First-principles data

Formula & Symmetry & Method & Volume [Å³ per atom] & measured \\
\hline
La₃Te₂S & I4/mmm & WC & 30.1 & - \\
RuCo₂NiSi₈ & P2/m & r2SCAN meta-GGA & 13.2 & - \\
MgZnTe₂ & P3m1 & PET-MAD-S 1.6 (machine-learned potential) & 31.1 & - \\
B4P3N & Cm & DFT-LDA & 9.9 & - \\
Mg2SO & P4/mmm & GGA-PBE & 14.4 & - \\
chalcopyrite magnesium germanium diphosphide & - & GGA-PBE & 22.6 & - \\
TaW₆ & Fmmm & r2SCAN meta-GGA & 16.1 & - \\
CaBi₂ & Cmcm & GGA-PBE & 32.0 & volume 30.82 Å³/atom (diffraction) \\
Cs₂PbCdBrCl₅ & Pmmm & SevenNet-0 (machine-learned potential) & 34.9 & - \\
FeTi₂S₄ & C2/m & PET-OMat-S (machine-learned potential) & 15.4 & - \\
SnGeO₄ & Cmmm & GGA-PBE & 11.5 & - \\
B2 AlCo & - & MACE-MPA-0 (machine-learned potential) & 11.6 & - \\
Ta2WNbMo2C3N3 & Cm & rev-vdW-DF2 & 10.4 & - \\
cinnabar mercury(II) telluride & P3₁21 & GGA-PBE & 33.8 & HgTe (F-43m): volume 33.85 Å³/atom (diffraction) \\
ZnCuSi2O6 & Cm & GGA-PBEsol & 9.7 & - \\
PbCaTi₂O₆ & I4̄2m & DFT-LDA & 11.3 & - \\